Calculated properties

GGA-PBEsol predicts that Br₂H₄K₃Rb₃ (C2) has an elastic Debye temperature of 182.2 K. HSE06@PBE gives Al₃InN₄ (Pm) (biaxially strained by +1% in the (001) plane) a calculated band gap of 3.3 eV. DFT-LDA gives Sr5N2Se2 (C2/m) (at 8 GPa) a calculated smallest direct gap of 1.153 eV. In experiments on CuAlS2 (I-42d), a = 5.323 Å and the density is 3.47 g/cm³ (chalcopyrite). r²SCAN predicts that chalcopyrite copper aluminium disulphide has a lattice constant a of 5.293 Å, a lattice constant c of 10.46 Å, a density of 3.503 g/cm³, a mean distance to the nearest neighbour of 2.272 Å, a shortest distance from Cu to its first shell of neighbours of 2.306 Å and a longest distance from Cu to its first shell of neighbours of 2.306 Å. r²SCAN predicts that FeMnNb (Imma) ([100] axis strained uniaxially by -1%) has a longest distance from Mn to its first shell of neighbours of 2.378 Å and a mean transverse strain of 0.339 %. rSCAN predicts that IrMgRuSn (F-43m) has a density of states within about 0.2 eV of the Fermi level of 0.308 states/eV per atom and a mean Fermi velocity of 8.160 10⁵ m/s. r²SCAN gives CoGe₂NiSi₂ (R3m) (biaxially strained by +3% in the (0001) plane) a lattice constant a of 3.981 Å, a lattice constant c of 18.71 Å, a density of 6.189 g/cm³, a mean distance to the nearest neighbour of 2.323 Å, a shortest distance from Si to its first shell of neighbours of 2.244 Å and a longest distance from Si to its first shell of neighbours of 2.422 Å. Measurements on unstrained C (diamond, Fd-3m) find an electron mass of 0.386 m_e (single crystal, conductivity, time-resolved cyclotron resonance). SCC-DFTB (tight binding) gives carbon (C) (C2/m) ([100] axis strained uniaxially by +0.5%) a mean electron mass of 0.85 electron masses. HSE06+D3(BJ) predicts that WV2S4Se2 (P-6m2) (on the lattice of WTa2S4Se2) has a net moment of 0.2 μB per atom. r²SCAN predicts that Sr3Pb3N2Bi2 (P-3m1) (at 1 GPa) has a volume of 27 Å³ per atom. r2SCAN+D3(BJ) predicts that selenium(VI) oxide (SeO₃) (Cmcm) (4 GPa) has a calculated smallest direct gap of 2.301 eV. PET-OMat-S (machine-learned potential) predicts that CGa₂Ti₆ (P4/mmm) (remark: without LO-TO splitting) has a top optical phonon of 694 cm⁻¹.